DFT results

Formula & Space group & Case & Theory & Remark & Result & lab value \\
\hline
NiNbO$_2$F$_2$ & C2/c, monoclinic & - & PBE+U & - & largest spin moment on one atom 1.010 μB & - \\
GdRhAgIn$_3$ & Pmma, orthorhombic & - & PBE+U & - & largest spin moment on one atom 6.950 μB & - \\
K4MoCO6 & C2, monoclinic & - & DFT-PBEsol & - & largest spin moment on one atom 0.806 μB & - \\
SrFe3Sn6 & Cmcm & - & DFT-PBE & - & largest spin moment on one atom 1.700 μB & - \\
CrO & P42/mmc & -0.8% biaxial strain in the (001) plane & DFT-r2SCAN & - & largest spin moment on one atom 3.386 μB; energy relative to the unstrained cell 0.970 meV/atom; mean in-plane stress, positive in tension -1.430 GPa & - \\
Mg$_3$Mn$_{20}$P$_6$ & Fm$\bar{3}$m, cubic & - & DFT-PBE & - & largest spin moment on one atom 1.890 μB & - \\
CuRh$_2$O$_4$ & Fd$\bar{3}$m, cubic & - & AM05 & - & largest spin moment on one atom 0.137 μB & CuRh2O4 (tetragonally distorted spinel, I41/amd): ordered moment = 0.56 μB (powder, for Cu, 4 K, neutron scattering) \\
Sr$_2$V$_3$O$_9$ & Cc, monoclinic & - & PBE+U & - & largest spin moment on one atom 1.030 μB & - \\
RuCu$_2$ & Fm$\bar{3}$m, cubic & - & r²SCAN+rVV10 & - & largest spin moment on one atom 1.652 μB & - \\
rutile NiF2 & P42/mnm & +0.8% biaxial strain in the (001) plane & DFT-r2SCAN & - & largest spin moment on one atom 1.740 μB; energy relative to the unstrained cell 0.572 meV/atom; mean in-plane stress, positive in tension 1.470 GPa & unstrained NiF2 (rutile, P42/mnm): ordered moment = 2 μB (for Ni) \\
CeAgSn & P6$_3$mc, hexagonal & - & DFT-PBEsol & - & largest spin moment on one atom 0.860 μB & - \\
V$_5$GeSi$_2$ & I4/mcm, tetragonal & - & DFT-PBE & - & largest spin moment on one atom 0.000 μB & - \\
TaVCo4 & F-43m & on the lattice of TaNbCo4 & DFT-PBEsol & doubtful & largest spin moment on one atom 0.394 μB & - \\
Cs$_6$FeGe$_2$O$_8$ & P$\bar{1}$, triclinic & - & DFT-r2SCAN & - & largest spin moment on one atom 3.620 μB & - \\
MgNiTi2O6 & R3 & -1% biaxial strain in the (0001) plane & DFT-PBEsol & - & largest spin moment on one atom 1.486 μB; energy relative to the unstrained cell 2.519 meV/atom; mean in-plane stress, positive in tension -3.946 GPa & - \\
Rb$_3$VF$_7$ & P4/mbm, tetragonal & - & DFT-r2SCAN & - & largest spin moment on one atom 0.960 μB & - \\